DFT results

compound  space group  theory  remark  result  experiment
CoNaF3  R3c  r2SCAN+U  -  ρ 3.82 g cm⁻³; decomposition energy ΔEd (compound minus competing phases) 14 meV per atom  -
T-lanthanum cuprate  I4/mmm  HSE06  -  mean atomic volume 13.4 Å3/atom  La2CuO4 (Cmce): volume = 13.58 Å³/atom (diffraction)
InScCs2Br6  I4/m  r2SCAN+rVV10  -  ρ 4.07 g cm⁻³; crystal binding energy relative to isolated atoms 3.51 eV/atom  -
MnCu2O3  Cm  r2SCAN+U  -  net spin moment 0.50 μ_B/atom  -
BiPd3Mg5  P63/mcm  PBE  -  net spin moment 0.00 μ_B/atom  -
CuC2S2  P6/mmm  r2SCAN+rVV10  -  net spin moment 0.00 μ_B/atom  -
AgSe2O5  C2/c  PBE+D3  the magnetic order is undecided  maximum on-site magnetic moment 0.18 μ_B; magnetisation μ0M 0.00 T; absolute value of the spin polarization at EF 0.0 %; E(lowest non-FM order) − E(FM) -3 meV per magnetic atom  -
IrBiS3  Pnma  r2SCAN+D4  -  E_f -0.49 eV/atom  -